Measurements on VRh (P4/mmm) find a volume of 13.58 Å³/atom (diffraction).
Task: estimate the r²SCAN+SOC result for the V-Rh compound VRh [Cmcm].
Answer: average volume per atom 13.4 Å³ per atom

Q: What does DFT (PBEsol) give for the cesium rhodium sulfide CsRhS2 [R-3m] (remark: without LO-TO splitting)?
A: The maximum zone-center phonon frequency (no LO-TO splitting) is 319 cm⁻¹.

Q: What does DFT (PBEsol) give for AlSiP [P3m1] ((0001) in-plane biaxial strain of -4.5%)?
A: The lowest zone-centre optic mode frequency (negative when imaginary) is 82.37 cm⁻¹, the lattice thermal conductivity at 300 K, averaged over x, y and z is 59.70 W/m·K, the κ_ph(300 K) perpendicular to the c axis is 60.50 W/m·K, the c-axis lattice thermal conductivity at 300 K is 58.11 W/m·K and the average lattice thermal conductivity of the isotopically pure crystal at 300 K is 60.28 W/m·K.

Q: What does DFT (r2SCAN) give for SrLaNaSSe2 [Cmcm]?
A: The lattice parameter along the a axis is 4.400 Å, the lattice constant b is 13.85 Å, the c-axis length is 10.88 Å, the crystallographic density D_x is 4.404 g/cm^3, the nearest-neighbor distance averaged over all atoms is 2.787 Å and the average distance from Na to its 4 nearest neighbors is 2.669 Å.

In experiments on CaF2 (Fm-3m), the volume is 13.59 Å³/atom (diffraction).
Task: estimate the N12 result for cubic calcium fluoride.
Answer: average volume per atom 13.2 Å³ per atom

Q: What does DFT (PBEsol) give for the potassium copper hydride KCuH2 [I-42d]?
A: The K_0 is 35 GPa.

Q: What does DFT (r2SCAN) give for the lanthanum aluminum silver sulfide LaAl4AgS8 [R3m]?
A: The crystallographic density D_x is 3.528 g/cm^3, the nearest-neighbor distance averaged over all atoms is 2.426 Å, the lattice parameter along the a axis is 7.026 Å, the c-axis length is 20.19 Å and the avg. 1NN shell distance (Al site) is 2.425 Å.

Task: estimate the DFT (r2SCAN) result for the Pd-Au compound Pd4Au [Immm] ((010) in-plane biaxial strain of +0.5%) (remark: without LO-TO splitting).
Answer: maximum zone-center phonon frequency (no LO-TO splitting) 197 cm⁻¹

Measurements on InSe (rhombohedral, R3m) at ambient pressure find a smallest direct gap of 1.35 eV.
Task: estimate the revM06 result for γ-indium monoselenide (P = 6 GPa).
Answer: computed minimum direct band gap 2.834 eV

Q: What does SCAN+rVV10 give for In3P2As [P-4m2]?
A: The average volume per atom is 26.2 Å³ per atom.

Q: What does DFT (r2SCAN) give for the magnesium lithium phosphide MgLi4P2 [P42/mnm]?
A: The formation energy is -0.71 eV/atom.

Q: What does DFT (PBEsol) give for CdSrBiAsO6 [R3]?
A: The formation energy is -1.59 eV/atom.